Calculations on cubic CaIn2Se4 (Fd-3m) with r2SCAN meta-GGA yield a heat of formation of -1.06 eV per atom.
With HSE06 hybrid DFT, we obtain for cubic perovskite SrRuO3 a magnetic moment of 0.40 Bohr magnetons per atom. Measurements on SrRuO3 (orthorhombic) find a saturation moment per atom of 0.28 μB (low temperature).
With HSE06 hybrid DFT, we obtain for orthorhombic PbZn2Te3 (Imm2) (same cell size and shape as HgZn2Te3) an avg. NN distance rNN of 2.647 angstrom and a mean Pb-site bond distance (CN = 4) of 3.053 angstrom.
Calculations on orthorhombic AgCu2PS4 (Pmn2_1) (uniaxially strained by +1.6% along [010]) with PET-MAD-S 1.6+D3(BJ) (machine-learned potential) yield a volume of 18.3 Å³ per atom.
Calculations on tetragonal AuCu2AsTe4 (I-42m) with PET-OMat-S (machine-learned potential) yield a heat of formation of -0.04 eV per atom.
Calculations on cubic TiCrNiAl (F-43m) with PBEsol+SOC yield a magnetic moment of 0.42 Bohr magnetons per atom.
With DFT-LDA, we obtain for face-centered cubic Rh a volume of 13.3 Å³ per atom. Experimentally, Rh (Fm-3m) has a volume of 13.75 Å³/atom (diffraction).
Calculations on PbSn4S5 (C2/m) with PET-MAD-S 1.6 (machine-learned potential) yield a volume of 25.2 Å³ per atom.
Calculations on tetragonal Sr2NbO4 (I4/mmm) (uniaxially strained by -1% along [110]) with r2SCAN meta-GGA yield a volume of 14.5 Å³ per atom.
With HSE06 hybrid DFT, we obtain for orthorhombic YLuO3 (Pnma) a calculated E_gap of 6.11 eV.
Calculations on orthorhombic KY2F7 (Cmmm) with r2SCAN+D3(BJ)-ATM yield an electron band mass of 0.61 mₑ.
Calculations on Ti2RhPtGa2 (P-6m2) with HSE06 hybrid DFT yield a lowest ω_opt(Γ) (< 0 if imaginary) of 51.38 cm^-1.